CrIr3 (space group Pm-3m), +3% uniaxial strain along [111] by vdW-DF (remark: without LO-TO splitting) → highest phonon wavenumber at q = 0 (without LO–TO splitting) 179 cm⁻¹
InAlP2 (space group I-42d), +3% biaxial strain in the (001) plane by PET-OMat-S (machine-learned potential) (remark: without LO-TO splitting) → highest phonon wavenumber at q = 0 (without LO–TO splitting) 407 cm⁻¹
2H-tungsten diselenide by DFT (LDA) (remark: without LO-TO splitting) → highest phonon wavenumber at q = 0 (without LO–TO splitting) 310 cm⁻¹; vs measured: highest zone-centre phonon = 310 cm⁻¹ (resonant Raman scattering)
CaPd2As2 (space group I4/mmm) by DFT-PBEsol (remark: without LO-TO splitting) → highest phonon wavenumber at q = 0 (without LO–TO splitting) 249 cm⁻¹
CsO4Br (space group F-43m) by DFT-HSE06 (remark: doubtful: two programs disagree under PBEsol; without LO-TO splitting) → highest phonon wavenumber at q = 0 (without LO–TO splitting) 901 cm⁻¹
Ca4TeSe3 (space group R-3m), on the lattice of Sr4TeSe3 by DFT-r2SCAN (remark: without LO-TO splitting) → highest phonon wavenumber at q = 0 (without LO–TO splitting) 213 cm⁻¹
C40 CrSi2 (space group P6222) by PET-OMAD-S (machine-learned potential) (remark: without LO-TO splitting) → highest phonon wavenumber at q = 0 (without LO–TO splitting) 468 cm⁻¹; vs measured: highest zone-centre phonon = 456 cm⁻¹ (the highest Raman-active mode, at 295 K, by Raman spectroscopy, on a single crystal)
L10 VPt, +2% biaxial strain in the (001) plane by PET-OMat-S (machine-learned potential) (remark: without LO-TO splitting) → highest phonon wavenumber at q = 0 (without LO–TO splitting) 204 cm⁻¹
ScAlN2 (space group Pmn21) by DFT-PBEsol (remark: without LO-TO splitting) → highest phonon wavenumber at q = 0 (without LO–TO splitting) 693 cm⁻¹
Ba2LuNbO6 (space group Fm-3m) by HISS+SOC (remark: without LO-TO splitting) → highest phonon wavenumber at q = 0 (without LO–TO splitting) 848 cm⁻¹
ZrCuAl2 (space group P4/mmm) by DFT-PBEsol (remark: without LO-TO splitting) → highest phonon wavenumber at q = 0 (without LO–TO splitting) 353 cm⁻¹
IrIn6 (space group P4/mmm), -3% biaxial strain in the (110) plane by DFT-r2SCAN (remark: without LO-TO splitting) → highest phonon wavenumber at q = 0 (without LO–TO splitting) 171 cm⁻¹
CsRbHCl (space group R3m), -0.8% biaxial strain in the (0001) plane by DFT-r2SCAN (remark: without LO-TO splitting) → highest phonon wavenumber at q = 0 (without LO–TO splitting) 566 cm⁻¹
ε-indium sulfide, +1.5% shear strain between [0001] and [1-100] by DFT (LDA) (remark: without LO-TO splitting) → highest phonon wavenumber at q = 0 (without LO–TO splitting) 349 cm⁻¹; vs measured: unstrained In2S3 (tetragonal defect spinel, I41/amd): highest zone-centre phonon = 367 cm⁻¹ (Raman scattering)
double perovskite strontium aluminum tantalate (space group Fm-3m) by DFT-PBEsol (remark: without LO-TO splitting) → highest phonon wavenumber at q = 0 (without LO–TO splitting) 863 cm⁻¹
AlIn3N4 (space group Pm-3m) by DFT (LDA) (remark: without LO-TO splitting) → highest phonon wavenumber at q = 0 (without LO–TO splitting) 555 cm⁻¹
NbAg4 (space group I4/m), -3% biaxial strain in the (001) plane by PET-OMAD-S (machine-learned potential) (remark: without LO-TO splitting) → highest phonon wavenumber at q = 0 (without LO–TO splitting) 197 cm⁻¹
Cs2CaH2F2 (space group I4/mmm), at 4 GPa by DFT-PBEsol (remark: without LO-TO splitting) → highest phonon wavenumber at q = 0 (without LO–TO splitting) 1088 cm⁻¹
NaMg2AlS4 (space group I-42m), -1.2% biaxial strain in the (100) plane by DFT-PBEsol (remark: without LO-TO splitting) → highest phonon wavenumber at q = 0 (without LO–TO splitting) 445 cm⁻¹
Ti5Mo (space group Cmmm) by PET-MAD-S 1.6 (machine-learned potential) (remark: without LO-TO splitting) → highest phonon wavenumber at q = 0 (without LO–TO splitting) 250 cm⁻¹
Pt2NiAl (space group P4/mmm) by MACE-MPA-0 (machine-learned potential) (remark: without LO-TO splitting) → highest phonon wavenumber at q = 0 (without LO–TO splitting) 253 cm⁻¹
TiNiAl2 (space group Cmcm) by DFT-PBEsol (remark: without LO-TO splitting) → highest phonon wavenumber at q = 0 (without LO–TO splitting) 416 cm⁻¹
Hf2GeS4Se2 (space group Cm), -1% uniaxial strain along [010] by SevenNet-0+D3(BJ) (machine-learned potential) (remark: without LO-TO splitting) → highest phonon wavenumber at q = 0 (without LO–TO splitting) 312 cm⁻¹
RhCuTe4 (space group P2/m) by SevenNet-l3i5 (machine-learned potential) (remark: without LO-TO splitting) → highest phonon wavenumber at q = 0 (without LO–TO splitting) 187 cm⁻¹